PBEsol gives a 2D sheet of Sn2HfS6 an electron affinity χ of 5.86 eV.
In the lab, CoFe2Si (F-43m) shows a saturation moment per atom of 1.3 μB (polycrystal, 1.8 K, SQUID magnetometry). r2SCAN-L gives XA-type CoFe2Si a net magnetization of 1.25 μ_B/atom.
PBEsol predicts that the (110) surface of TiNb2CN2 (I4/mmm) (8.7 Å film) has a surface energy of 1.62 J/m^2.
r2SCAN+D3(BJ)-ATM predicts that a sheet of ZrS2I2 (P-1) (1 layer) has a computed bandgap energy of 1.78 eV.
r2SCAN+D3(BJ)-ATM gives the (110) facet of chalcopyrite CuBSe2 (7.4 Å thick film) a surface energy of 0.43 J/m^2.
r²SCAN gives astatine-site selenium (site 2 of 3) in ordered K0.8Na0.2At (No. 166) (1 out of 15) a net μ_spin per cell of 1 μB and a highest spin magnetic moment among all atomic sites of 0.819 μB.
r2SCAN+D3(BJ)-ATM gives the (10-11) surface of Pt4Ag (R-3m) (7.2 Å film) a density of states within about 0.2 eV of the Fermi energy of 1.241 states/eV per atom.
r²SCAN predicts that CaPb2SnTeS3 (Pm) has an average distance between Te and its 6 nearest neighbours of 3.148 angstrom and an average distance between S and its 6 nearest neighbours of 3.002 angstrom.